When cubic TiNF (F-43m) (at the lattice parameters of ZrNF) is calculated with r²SCAN, the calculated direct gap Eg,dir is 2.173 eV. When tetragonal Ag2ZnO4 (I41/a) is calculated with HSEsol, the calculated direct gap Eg,dir is 2.250 eV. In the lab, unstrained NaNO2 (Imm2) shows an optical gap of 3.14 eV (293 K). When ferroelectric NaNO2 (under uniaxial strain of +2% in the [010] direction) is calculated with HSE06@PBE, the calculated direct gap Eg,dir is 4.578 eV. When trigonal Sn2GeSeTe2 (P3m1) is calculated with PBE0@PBE, the calculated direct gap Eg,dir is 1.124 eV. When CsSnCl1.5Br1.5 (alloy, Pm-3m) is measured, the band gap is 2.26 eV (diffuse reflectance). We ran MS2 on orthorhombic Cs2Sn2Cl3Br3 (Pmm2) and found that its calculated direct gap Eg,dir is 0.986 eV. We ran PW91 on trigonal GaAl2Sb3 (P3m1) and found that its calculated direct gap Eg,dir is 0.338 eV. Measurements on unstrained SiO2 (P42/mnm) find an optical gap of 8.75 eV (single crystal, 290 K, optical absorption threshold). When α-quartz SiO2 (P3221) (biaxially strained by -0.5% in the (0001) plane) is calculated with LAK, the calculated direct gap Eg,dir is 6.883 eV. We ran GW (G0W0 from PBEsol) on half-Heusler NbFeSb (under uniaxial strain of +3% in the [001] direction) and found that its calculated direct gap Eg,dir is 0.812 eV. We ran r2SCAN+D3(BJ) on Al4PAs3 (Pmm2) (+2.25% biaxial strain in the (001) plane) and found that its calculated direct gap Eg,dir is 1.577 eV. We ran PBE on rhombohedral CsLaCl4 (R-3m) (at p = 1.5 GPa) and found that its calculated direct gap Eg,dir is 4.146 eV. We ran PBE on a nanosheet of PtSSe and found that its calculated direct gap Eg,dir is 1.599 eV. In experiments on Mo0.25W0.75S2 (alloy, P63/mmc), the band gap is 2.27 eV (1 layer, 300 K, scanning tunnelling spectroscopy). We ran HSE06 on orthorhombic W3MoS8 (Imm2) and found that its calculated direct gap Eg,dir is 2.095 eV. We ran revPBE+D3(BJ) on tetragonal Rb3Ca2Cl7 (I4/mmm) and found that its calculated direct gap Eg,dir is 5.396 eV. We ran GW (G0W0 from PBEsol) on KLaSTe (R3m) and found that its calculated direct gap Eg,dir is 3.244 eV. When LuGaO3 (C2/m) is calculated with PBE, the calculated direct gap Eg,dir is 2.909 eV. Experiment gives BaSrTi2O6 (alloy, Pm-3m) a smallest direct gap of 3.96 eV (film, optical transmittance). We ran PBEsol on BaSrTi2O6 (Pm) (+1.6% biaxial strain in the (100) plane) and found that its calculated direct gap Eg,dir is 2.273 eV. We ran PBE on tetragonal FeGa3 (P42/mnm) (biaxially strained by -1% in the (001) plane) and found that its calculated direct gap Eg,dir is 0.620 eV. When tetragonal Pb2GaSbO6 (P4/mmm) (biaxially strained by -2% in the (100) plane) is calculated with PBE0@PBE, the calculated direct gap Eg,dir is 2.450 eV. We ran HSE06+D3(BJ)-ATM on monoclinic TiSi2O6 (C2) ((100) biaxial strain, ε∥ = +2%, ε⊥ = 0) and found that its calculated direct gap Eg,dir is 6.091 eV. When cubic SrPbTi2O6 (Fm-3m) (under uniaxial strain of +1.5% in the [111] direction) is calculated with HSE06, the calculated direct gap Eg,dir is 3.197 eV. Experiment gives ScNbO4 (monoclinic wolframite-type, P2/c) a band gap of 4.8 eV (powder, UV-vis diffuse reflectance). When ScNbO4 (P-4m2) is calculated with PBE, the calculated direct gap Eg,dir is 2.051 eV. We ran HSEsol on orthorhombic SnGe2SiO8 (Cmm2) and found that its calculated direct gap Eg,dir is 3.616 eV. When Ge4SSeTe2 (Pm) is calculated with HSE06, the calculated direct gap Eg,dir is 1.131 eV. Experiment gives GaN (hexagonal, P63mc) at ambient pressure a band gap of 3.4 eV. We ran mBJ on hexagonal GaN (P63/mmc) (at p = 1.5 GPa) and found that its calculated direct gap Eg,dir is 2.585 eV. When cubic Ba3SrO4 (Pm-3m) (under +1.5% shear between [110] and [001]) is calculated with PBE0@PBE, the calculated direct gap Eg,dir is 4.404 eV. Measurements on unstrained CdF2 (Fm-3m) find a smallest direct gap of 8.4 eV. We ran PBE0@PBE on fluorite CdF2 (biaxially strained by +1% in the (111) plane) and found that its calculated direct gap Eg,dir is 6.237 eV. When SnS2 (P-3m1) is measured, the smallest direct gap is 2.88 eV (optical measurement). We ran r2SCAN+rVV10 on 4H-SnS2 (P63mc) and found that its calculated direct gap Eg,dir is 1.847 eV. We ran HSE06 on hexagonal GaBN2 (P-6m2) and found that its calculated direct gap Eg,dir is 3.652 eV. When monoclinic Ag2H2PCl (Pm) (biaxially strained by +0.5% in the (100) plane) is calculated with PBE+D3, the calculated direct gap Eg,dir is 1.026 eV. When trigonal Ga4TeSe3 (P3m1) (under uniaxial strain of -0.75% in the [1-100] direction) is calculated with PBE+D3(BJ), the calculated direct gap Eg,dir is 0.522 eV. Experiment gives Al0.5Ga1.5O3 (alloy, monoclinic beta, C2/m) a band gap of 5.15 eV (film, XPS energy loss onset). When monoclinic Ga3AlO6 (Cm) (+2% [001] uniaxial strain, lateral dimensions fixed) is calculated with HSE06@PBE, the calculated direct gap Eg,dir is 4.382 eV. When a sheet of InAlO3 (on the lattice of GaAlO3) is calculated with GLLB-SC, the calculated direct gap Eg,dir is 2.783 eV.